Calculated properties

formula & space group & case & functional & remark & highest optical phonon frequency at Γ [cm-1] & experimental value \\
\hline
Ga2S2Te & Cc & - & PET-MAD-S 1.6 (machine-learned potential) & without LO-TO splitting & 382 & - \\
rutile MoO2 & P42/mnm & - & HSE06 hybrid DFT & without LO-TO splitting & 580 & MoO2 (monoclinic, P21/c): highest zone-centre phonon = 740 cm⁻¹ (film, Raman spectroscopy) \\
orthorhombic Nb₄N₃ & Cmmm, no. 65 & - & PET-OMAD-S (machine-learned potential) & without LO-TO splitting & 632 & - \\
hexagonal TaVN₂ & P-6, no. 174 & - & PET-OMat-S (machine-learned potential) & without LO-TO splitting & 713 & - \\
tetragonal KCsLiVTe₄ & I-4, no. 82 & - & r2SCAN meta-GGA & without LO-TO splitting & 311 & - \\
cubic Ir₄Mg₃In₅ & P-43m, no. 215 & - & r2SCAN meta-GGA & without LO-TO splitting & 252 & - \\
LiCd2AlSe4 & I-4 & at 2 GPa & DFT (PBEsol) & without LO-TO splitting & 402 & - \\
rhombohedral Cd₂Pb₃S₂Te₃ & R3m, no. 160 & on the lattice of Cd2Hg3S2Te3 & DFT (PBEsol) & without LO-TO splitting & 261 & - \\
cubic Si (silicon) & Ia-3, no. 206 & -1.5% uniaxial strain along [001] & MACE-MPA-0 (machine-learned potential) & without LO-TO splitting & 314 & unstrained Si (diamond cubic, Fd-3m): highest zone-centre phonon = 520 cm⁻¹ (single crystal, micro-Raman) \\
hexagonal TiN (titanium nitride) & P-62m, no. 189 & - & WC & without LO-TO splitting & 708 & - \\
NiAs-type titanium monoselenide & P6₃/mmc, no. 194 & -1% biaxial strain in the (11-20) plane & HISS & without LO-TO splitting & 302 & - \\
AgAl4 & R-3m & on the lattice of CoAl4 & HSE06 hybrid DFT & without LO-TO splitting & 429 & - \\
hexagonal Ti₂RhPtGa₂ & P-6m2, no. 187 & +2.4% biaxial strain in the (0001) plane, other dimensions held & HSE06 hybrid DFT & without LO-TO splitting & 292 & - \\
ZnGePAs & R3m & at 1 GPa & PET-OMat-S (machine-learned potential) & without LO-TO splitting & 362 & - \\
Nb5Ni & Cmmm & at 20 GPa & DFT (PBEsol) & without LO-TO splitting & 293 & - \\
cubic Ag₃VTe₄ & P-43m, no. 215 & +2% biaxial strain in the (110) plane & PET-OMat-S (machine-learned potential) & without LO-TO splitting & 256 & - \\
rhombohedral ordered Hf₀.₅Zr₀.₅RhSb & R3m, no. 160 & - & DFT (PBEsol) & without LO-TO splitting & 218 & - \\
Ga3GeSe2 & Immm & - & r2SCAN meta-GGA & without LO-TO splitting & 179 & - \\
SrRuTeO6 & P312 & at 5 GPa & r2SCAN meta-GGA & without LO-TO splitting & 696 & - \\
trigonal Sn₄Si₃C & P3m1, no. 156 & +1.5% biaxial strain in the (0001) plane & HSE06 hybrid DFT & without LO-TO splitting & 552 & - \\
tetragonal ordered Ag₂AuTa₀.₅Nb₀.₅S₄ & P-4m2, no. 115 & -1% biaxial strain in the (001) plane & SevenNet-0+D3(BJ) (machine-learned potential) & without LO-TO splitting & 360 & - \\
tetragonal PtAg₃Zn₄ & P4/mmm, no. 123 & - & DFT (PBEsol) & without LO-TO splitting & 198 & - \\
orthorhombic V₂CuGa & Pmmm, no. 47 & - & optPBE-vdW & without LO-TO splitting & 277 & - \\
Cd2SeTe & I-42d & - & DFT-LDA & without LO-TO splitting & 198 & - \\